First-principles data

Pb2HfTiO6 in Pmm2, -1.2% biaxial strain in the (100) plane
functional: DFT-PBE
volume per atom: 14 Å³/atom

Ag2CuLaCl6 in Fm-3m, at 2 GPa
functional: PET-MAD-S 1.6 (machine-learned potential)
volume per atom: 26 Å³/atom

MgHgZnTe3 in Imm2, uniaxial strain ε = +2% along [010]
functional: PET-OMAD-S (machine-learned potential)
volume per atom: 32 Å³/atom

Cu, uniaxial strain ε = +1% along [111]
functional: GFN1-xTB (tight binding)
volume per atom: 14 Å³/atom
measured: unstrained Cu (Fm-3m): volume 11.81 Å³/atom (diffraction)

InSc3O6 in R3, (0001) biaxial strain, ε = +2%
functional: PET-OMAD-S+D3(BJ) (machine-learned potential)
volume per atom: 12 Å³/atom

Pb2TiSnO6 in Amm2
functional: DFT-PBEsol
volume per atom: 13 Å³/atom

La2AuCuSe4 in Pma2
functional: MACE-MPA-0 (machine-learned potential)
volume per atom: 25 Å³/atom

zinc-blende SiGe
functional: DFT-PBEsol
volume per atom: 21 Å³/atom

MnP-type FeP in Pnma, (001) biaxial strain, ε = -1%
functional: DFT-PBEsol
remark: not the ground state
volume per atom: 11 Å³/atom
measured: unstrained FeP (Pnma): volume 11.80 Å³/atom (diffraction)

GeZr2SiO8 in Cmmm, Cmm2 ordering, 80% unlike pairs
functional: rigid-ion Morse (force field)
volume per atom: 11 Å³/atom

GeScSb3Te7 in P3m1
functional: DFT (LDA)
volume per atom: 30 Å³/atom

SnMoTe4 in P-6m2
functional: rVV10
volume per atom: 30 Å³/atom